crystal & space group & system & theory & remark & result & experiment \\
\hline
ZrSn$_{2}$Se$_{3}$S$_{3}$ & - & free-standing 2D crystal & r2SCAN & - & hole effective mass m$_{h}$* harmonically averaged over directions 0.342 m_0; mixing enthalpy ΔH$_{mix}$ with respect to ZrSn$_{2}$S$_{6}$ and ZrSn$_{2}$Se$_{6}$ in the same 2D structure -5.530 meV per atom & - \\
zinc-blende CdTe & F-43m & (110) surface, 13.8 Å film & HSE06@PBE & - & ionisation energy 5.6 eV & ionisation energy 5.78 eV ((110) face) \\
rock-salt magnesium monosulfide & Fm$\bar{3}$m & (001) surface, 10.4 Å thick film & LDA & - & ionisation energy 5.9 eV & - \\
CuPt-ordered In$_{2}$PAs & - & neutral H at an interstitial site, 28-atom supercell & PBEsol & - & maximum host-atom displacement 0.557 Å & - \\
triclinic YInSc$_{4}$Al$_{4}$N$_{10}$ & P$\bar{1}$ & - & mBJ & - & hole effective mass m$_{h}$* harmonically averaged over directions 0.517 m_0 & - \\
Mg2SnSiN4 & I-4 & neutral N vacancy, 32-atom cell & LDA & doubtful: the moment doesn't fit the electron count, so bands are partly filled on this k-mesh & total spin magnetic moment of the cell 0.868 μB; largest atomic spin magnetic moment 0.351 μB & - \\
rhombohedral ScNbPS$_{2}$ & R3m & free-standing 2D crystal, 1L & PET-OMat-S (machine-learned potential) & doubtful: it includes the strain energy of another functional's geometry & ΔH$_{f}$ -1.2 eV atom⁻¹ & - \\
Ga3TeSeS & - & sheet & rSCAN & doubtful: it includes the strain energy of another functional's geometry & mixing enthalpy ΔH$_{mix}$ with respect to Ga$_{3}$TeSe$_{2}$ and Ga$_{3}$TeS$_{2}$ in the same 2D structure 0.626 meV per atom & - \\